Computed values

1. N2SiZn [P-6m2]: r²SCAN+D3(BJ) density of states within about 0.2 eV of the Fermi energy 0.256 states/eV per atom, mean Fermi speed 5.124 10⁵ m/s
2. HfTiN [Cmmm]: DFT (PBEsol) density of states within about 0.2 eV of the Fermi energy 0.457 states/eV per atom
3. Al6TaTi [Cmmm], biaxial ε_∥ = -1.5%, (001) plane: DFT (r2SCAN) density of states within about 0.2 eV of the Fermi energy 0.266 states/eV per atom
4. AlBa2S6V [P4/mmm]: DFT (PBE) density of states within about 0.2 eV of the Fermi energy 0.524 states/eV per atom, spin polarization near the Fermi level 36.01 %
5. Ag3Bi2In3 [Pm], pressurized to 4.5 GPa: DFT (PBEsol) density of states within about 0.2 eV of the Fermi energy 0.363 states/eV per atom
6. P2W [C2/m], uniaxial [010] strain of +3%, laterally clamped: DFT (PBEsol) density of states within about 0.2 eV of the Fermi energy 0.313 states/eV per atom, E_strained − E_unstrained 12.55 meV/atom, uniaxial normal stress (compression negative) 8.969 GPa
7. MoW5 [Cmmm]: DFT (PBE) density of states within about 0.2 eV of the Fermi energy 0.491 states/eV per atom
8. MoReS4, isolated sheet, -3% in-plane biaxial strain: DFT (PBEsol) density of states within about 0.2 eV of the Fermi energy 0.438 states/eV per atom, E_strained − E_unstrained 21.04 meV/atom, average in-plane stress σ_2D (+ tensile, − compressive) -4.409 N/m
9. Ba2O3Pd [Immm]: DFT (PBE) (remark: doubtful) density of states within about 0.2 eV of the Fermi energy 0.151 states/eV per atom
10. AlNb [Cmme]: DFT (r2SCAN) density of states within about 0.2 eV of the Fermi energy 0.489 states/eV per atom, mean Fermi speed 4.996 10⁵ m/s
11. GaLaPb [P6_3/mmc]: LAK density of states within about 0.2 eV of the Fermi energy 0.266 states/eV per atom
12. AuTe2I [Pmma]: DFT (PBE) (remark: doubtful) density of states within about 0.2 eV of the Fermi energy 0.146 states/eV per atom
13. NbSi4TaZr2 [P2/m]: DFT (r2SCAN) density of states within about 0.2 eV of the Fermi energy 0.558 states/eV per atom
14. Be5Zr [P6/mmm]: DFT (r2SCAN) density of states within about 0.2 eV of the Fermi energy 0.233 states/eV per atom
15. calcite-type VBO3 [R-3c]: AM05 density of states within about 0.2 eV of the Fermi energy 0.426 states/eV per atom, spin polarization near the Fermi level 100 %, largest atomic spin magnetic moment 1.910 Bohr magnetons
16. LuYIn4Ga2 [Pmm2], +3% biaxial strain in the (001) plane: vdW-DF-C09 density of states within about 0.2 eV of the Fermi energy 0.421 states/eV per atom, E_strained − E_unstrained 14.34 meV/atom, half-trace of the in-plane stress tensor (compression negative) 3.174 GPa
17. Al3Co2Cu [C2/m]: DFT (r2SCAN) density of states within about 0.2 eV of the Fermi energy 0.596 states/eV per atom, spin polarization near the Fermi level -42.08 %, largest atomic spin magnetic moment 1.189 Bohr magnetons
18. AlB2-type B2Cr [P6/mmm], pressurized to 16 GPa: RPBE density of states within about 0.2 eV of the Fermi energy 0.672 states/eV per atom, mean Fermi speed 3.176 10⁵ m/s, spin polarization near the Fermi level 44.15 %, largest atomic spin magnetic moment 1.315 Bohr magnetons [expt.: B2Cr (hexagonal C32 (AlB2-type), P6/mmm) at ambient pressure: ordered moment 0.5 μB (single crystal, for Cr, neutron scattering)]
19. IrPtW2 [Pmm2], +3% [010] uniaxial strain: DFT (r2SCAN) density of states within about 0.2 eV of the Fermi energy 0.474 states/eV per atom, mean Fermi speed 5.644 10⁵ m/s, E_strained − E_unstrained 22.43 meV/atom, uniaxial normal stress (compression negative) 15.76 GPa
20. CdPbSe2 [P4mm]: r²SCAN+rVV10 density of states within about 0.2 eV of the Fermi energy 0.116 states/eV per atom
21. Cu3NiTi2W2 [I4mm]: DFT (PBE) density of states within about 0.2 eV of the Fermi energy 1.050 states/eV per atom
22. corundum O3V2 [R-3c], biaxial ε_∥ = -0.75%, (0001) plane: DFT-LDA (remark: doubtful) density of states within about 0.2 eV of the Fermi energy 0.582 states/eV per atom, spin polarization near the Fermi level -5.64 %
23. PdSi2Zr [Pmn2_1], +1% [001] uniaxial strain: DFT (PBE) density of states within about 0.2 eV of the Fermi energy 0.278 states/eV per atom
24. MoNbS3Se [P3m1], pressurized to 3 GPa: PBE+D3(BJ) density of states within about 0.2 eV of the Fermi energy 0.437 states/eV per atom
25. CuAl2-type RhZr2, biaxial ε_∥ = -2.25%, (001) plane: PBEsol+SOC density of states within about 0.2 eV of the Fermi energy 1.224 states/eV per atom
26. GeSc2Se2Te2, sheet, +1% biaxial strain in its plane: DFT-LDA density of states within about 0.2 eV of the Fermi energy 0.289 states/eV per atom
27. MoS3SeTa [P3m1], +1% biaxial strain in (0001), no Poisson relaxation: optB88-vdW density of states within about 0.2 eV of the Fermi energy 0.451 states/eV per atom
28. L12 NbCo3 [Pm-3m]: DFT (PBEsol) density of states within about 0.2 eV of the Fermi energy 0.989 states/eV per atom, mean Fermi speed 2.668 10⁵ m/s, Voigt–Reuss–Hill shear modulus 143.0 GPa, Young's modulus (Voigt–Reuss–Hill average) 362.9 GPa, elastic modulus C11 399.7 GPa, elastic modulus C12 193.2 GPa
29. BHfW [P3m1]: DFT (r2SCAN) density of states within about 0.2 eV of the Fermi energy 0.768 states/eV per atom, mean Fermi speed 3.414 10⁵ m/s
30. α-Sn [Fd-3m]: DFT (PBEsol) density of states within about 0.2 eV of the Fermi energy 0.090 states/eV per atom
31. CGeSnTa [P3m1]: DFT (r2SCAN) density of states within about 0.2 eV of the Fermi energy 0.461 states/eV per atom
32. RuTi [Pm-3m], lattice parameters set to RuAl values: optB88-vdW density of states within about 0.2 eV of the Fermi energy 0.269 states/eV per atom, mean Fermi speed 7.573 10⁵ m/s, Voigt–Reuss–Hill shear modulus 129.1 GPa, Young's modulus (Voigt–Reuss–Hill average) 337.6 GPa, elastic modulus C11 522.7 GPa, elastic modulus C12 177.2 GPa